Computed values

A freestanding sheet of CBiO3 (R-3m, No. 166) (1 monolayer) was studied in HSE06+D3, where its computed band gap equals 3.30 eV. Within PBEsol, the point defect P_B in beta-tungsten monoboride (Cmcm, No. 63) (25% P doping) is found to have a density of states within about 0.4 eV of the Fermi level of 0.421 states/eV per atom. the (100) PdCu3 surface (I4/mmm, No. 139) (5.5-Å-thick slab) was studied in HSE06, where its density of states within about 0.2 eV of the Fermi level equals 0.198 states/eV per atom. Within rVV10, TaMoS2Te2 (Pm, No. 6) (remark: without LO-TO splitting) is found to have a highest zone-center phonon frequency of 337 cm-1. InGaS2Se (Cmc21) was studied in rVV10, where its volume equals 24.3 Å³/atom. SnGe3STeSe2 (Pm, No. 6) was studied in SevenNet-l3i5 (machine-learned potential), where its volume equals 25.9 Å³/atom. Sr2Pt2Al3 (C2/m, No. 12) was studied in r2SCAN, where its elastic Debye temperature equals 286.2 K. the (010) K2HgCl4 surface (C2/m, No. 12) (8.3-Å-thick slab) was studied in PBEsol, where its surface energy equals 0.15 J/m2. Within r2SCAN, PdS (P63/mmc) is found to have a density of states within about 0.2 eV of the Fermi level of 0.488 states/eV per atom and a mean Fermi velocity of 3.618 10⁵ m/s. the (100) MoRh2Co surface (I4/mmm, No. 139) (7.5-Å-thick slab) was studied in r2SCAN, where its work function equals 4.68 eV. the (010) Zr2CoS4 surface (Cm, No. 8) (7.2-Å-thick slab) was studied in PBEsol, where its work function equals 4.53 eV. Within PBEsol, IrGaO4 (I41md, No. 109) is found to have a volume of 10.3 Å³/atom. The (110) surface of TaWMo2 (P4/mmm) (9.0 Å film) was studied in PET-MAD-S 1.6 (machine-learned potential), where its surface energy equals 3.11 J/m2. Sn3GeSe4S4 (P1, No. 1) was studied in rev-vdW-DF2, where its formation energy equals -0.32 eV/atom. Within optB88-vdW, the (001) Pt2AuAg8 surface (C2/m, No. 12) (6.1-Å-thick slab) is found to have a density of states within about 0.2 eV of the Fermi level of 0.317 states/eV per atom. Within HSE06, the (001) surface of KCN (Pmmn) (15.8 Å film) is found to have an electron affinity of 1.07 eV. the (100) Pb2SnSSe2 surface (Imm2, No. 44) (6.3-Å-thick slab) was studied in N12 (remark: doubtful: it includes the strain energy of another functional's geometry), where its surface energy equals 0.43 J/m2. Within LDA, the neutral point defect Ir_Si in SrIr2Si2 (I4/mmm, No. 139) (45-atom simulation cell, with respect to the elemental phases) (remark: doubtful: it includes the strain energy of another functional's geometry) is found to have a formation energy of 2.53 eV. Within r2SCAN, the point defect W_Nb (next to 2 Au and 12 Nb) in Nb3Au2 (I4/mmm, No. 139) (3.7% W doping) is found to have a density of states within about 0.4 eV of the Fermi level of 0.607 states/eV per atom. Within r2SCAN+rVV10, the (100) TiVC surface (I-4m2, No. 119) (4.1-Å-thick slab) is found to have an electron affinity of 3.69 eV. the (11-20) TaMoN2 surface (P-6m2, No. 187) (7.2-Å-thick slab) was studied in r2SCAN+SOC, where its density of states within about 0.2 eV of the Fermi level equals 0.531 states/eV per atom. Within HISS, Cr substituting for Si (site 3 of 3) in 6H-SiC (P63mc) (1 in 24) is found to have a computed widest gap near the Fermi level of 2.894 eV, a computed gap between filled and empty levels of 2.894 eV, a net spin moment of the cell of 2 μB and a largest spin moment on one atom of 2.005 μB. Experimentally, undoped SiC (6H, P63mc) has a band gap of 3.0 eV (UV-Vis-NIR transmission). InGa2AlP4 (I-4, No. 82) was studied in HSE06, where its computed widest gap near the Fermi level equals 2.351 eV and its computed gap between filled and empty levels equals 2.351 eV. YIr2O6 (P-31m, No. 162) was studied in HSE06 (remark: not the ground state; doubtful: it includes the strain energy of another functional's geometry), where its formation energy equals -1.48 eV/atom. Within r2SCAN, GaAl4P2As3 (Imm2) (remark: doubtful) is found to have a mean electron effective mass of 0.38 m_e. Cs2Rb2AgAu3S2Se2 (P1, No. 1) was studied in HSE06 (remark: doubtful: the cells may differ in a second way, such as a distortion that only some of them made, so their differences needn't come from the stated change), where its mean electron effective mass equals 0.43 m_e. Within rev-vdW-DF2, a neutral Ge-on-Se antisite in Ge2SeTe (R3m) (28-atom cell, from the pure elements) (remark: doubtful) is found to have a formation energy of 1.76 eV. the (100) Ni4Cu3Al surface (I4/mmm, No. 139) (5.4-Å-thick slab) was studied in N12, where its density of states within about 0.2 eV of the Fermi level equals 0.836 states/eV per atom. Within TM, a (10-10) film of YbZnPb (about 8 Å thick, with Cd for the outermost Zn) is found to have a work function of 4.24 eV. The neutral point defect Zn_i in MgZn5S5Se (R3m, No. 160) (36-atom simulation cell, with respect to the elemental phases) was studied in AM05 (remark: doubtful: it includes the strain energy of another functional's geometry), where its formation energy equals 2.36 eV. Ni substituting for Co (site 3 of 3) in TaCo3 (I4/mmm) (1 in 24) was studied in r2SCAN, where its lattice constant a equals 3.616 Å, its lattice constant c equals 14.36 Å, its mean distance from the doped site to its 12 nearest neighbours equals 2.558 Å and its change in volume per atom equals 0.103 %. Within r2SCAN, the point defect Li_Ni in L12 PtNi3 (Pm-3m, No. 221) (1 in every 24 substituted) is found to have a lattice constant a of 3.623 Å, a mean distance from the doped site to its 12 nearest neighbours of 2.574 Å and a change in volume per atom of 0.032 %.